Simulation summary

Compound	Symmetry	System	Method	Result	expt.
zinc-blende InP	F-43m	-	r2SCAN+rVV10	computed least direct gap 1.06 eV	band gap 1.35 eV (sphalerite, at Γ)
stibnite Sb2S3	Pnma	-	MS2	lattice constant a 11.692 Å; lattice constant b 3.835 Å; lattice constant c 11.209 Å	a = 11.282, b = 3.83, c = 11.225 Å (diffraction, on the paper's own axes)
Pb3O4	P42/mbc	on the r2SCAN structure	QSGW	computed band gap 3.22 eV	band gap 2.25 eV (red lead)
hexagonal MnAs	-	-	DFT-PBEsol	energy of formation -0.19 eV per atom	formation enthalpy -14 kcal/mol (298 K)
wurtzite-stannite Cu2MgSiS4	-	-	DFT-PBEsol	volume 18.3 Å³ per atom	volume 18.83 Å³/atom (293 K, diffraction)
celestine (SrSO4)	Pnma	-	rev-vdW-DF2	lattice constant a 8.367 Å; lattice constant b 5.357 Å; lattice constant c 6.888 Å	a = 8.36 Å (synchrotron powder XRD, on the paper's own axes)
1T-VSe2	P-3m1	-	DFT (LDA)	net moment 0.00 μB per atom	-
KEuSiS4	P21	-	HSEsol	computed least direct gap 1.11 eV	band gap 1.72 eV